Computed values

Crystal	Symmetry	Case	expt.	Method	Remark	Result
hexagonal LuTa7O19	#188	(0001) surface plane	-	DFT-r2SCAN	-	surface energy per unit area 1.56 J/m2
hexagonal YMnO3	#185	-	-	DFT-r2SCAN	-	compression modulus 167 GPa
hexagonal Ni2Be3B	#194	-	-	DFT-r2SCAN	-	density 5.52 g/cm^3; signed distance to the hull of all other phases (positive above) 50 meV per atom; cohesive energy 4.78 eV atom⁻¹; DOS(EF) 0.30 per eV per atom
triclinic AgCuSF6	#1	-	-	r²SCAN+rVV10	-	average volume per atom 13.3 Å^3/atom
NbCuAu3As2	P-6	no spin	-	r²SCAN+rVV10	-	average volume per atom 17.7 Å^3/atom
monoclinic CaMn2Fe14O24	#8	-	-	r²SCAN+U	-	compression modulus 152 GPa
cubic Zr3Co5Ni16	#215	-	-	DFT-r2SCAN	-	density 8.61 g/cm^3; signed distance to the hull of all other phases (positive above) 95 meV per atom; cohesive energy 4.94 eV atom⁻¹; DOS(EF) 0.86 per eV per atom
rhombohedral Na7TaO6	#146	-	-	DFT-HSE06	-	theoretical energy gap 4.36 eV
triclinic K3Mn5Al2Ge2O18	#1	-	-	r²SCAN+rVV10	-	compression modulus 75 GPa
rhombohedral Bi2Se3	#167	-	-	r²SCAN+D4	-	magnetization M 0.00 Bohr magnetons per atom
rhombohedral Ca4HfAs4	#146	-	-	DFT-r2SCAN	-	density 4.77 g/cm^3; signed distance to the hull of all other phases (positive above) 105 meV per atom; cohesive energy 4.17 eV atom⁻¹
C15 TaV2	#227	-	volume 15.29 Å³/atom (diffraction)	DFT-r2SCAN	-	average volume per atom 14.9 Å^3/atom
orthorhombic Be4NiO5	#31	-	-	DFT-r2SCAN	-	largest atom-resolved magnetic moment 1.56 μ_B; magnetisation μ0M 0.00 T; energetic preference for ferromagnetism over the lowest-lying alternative ordering -24 meV per magnetic atom
tetragonal Nb2MnAl5	#115	-	-	DFT-r2SCAN	-	density 4.92 g/cm^3; signed distance to the hull of all other phases (positive above) 38 meV per atom; cohesive energy 4.64 eV atom⁻¹; DOS(EF) 0.31 per eV per atom
hexagonal ThC	#194	-	ThC (Fm-3m): bulk modulus 147 GPa (for a composition of about ThC₀.₉₅, at 300 K, by x-ray diffraction under pressure, on a powder)	DFT-r2SCAN	-	compression modulus 138 GPa
ilmenite-type CuVO3	#148	-	-	derived from the RPA on formation and cohesion (on r²SCAN's orbitals)	-	RPA formation energy per O atom -3.02 eV
tetragonal BaClF5	#140	-	-	diffusion Monte Carlo on cohesion (with LDA's fixed nodes)	-	diffusion Monte Carlo cohesive energy 2.90 eV atom⁻¹
hexagonal FeIn2GaAlO6N	#186	-	-	r²SCAN+U	-	density 6.01 g/cm^3; signed distance to the hull of all other phases (positive above) 68 meV per atom
CrSeI	Pmmn	-	-	DFT-HSE06	-	theoretical energy gap 0.88 eV
hexagonal Sr3ZrSe5	#187	-	-	DFT-r2SCAN	-	average volume per atom 31.4 Å^3/atom
La4CuO7	C2/m	-	-	DFT-HSE06	-	magnetization M 0.00 Bohr magnetons per atom
monoclinic La2ZnNiS6	#7	-	-	r²SCAN+rVV10	the magnetic order is undecided	largest atom-resolved magnetic moment 1.32 μ_B; magnetisation μ0M 0.00 T; abs(P(EF)) 0.00 %
triclinic Sr3IrO5	#2	-	-	DFT-r2SCAN	the magnetic order is undecided	magnetization M 0.07 Bohr magnetons per atom
MnCo	Imma	(015) surface	-	DFT-r2SCAN	-	vacuum work function 4.01 eV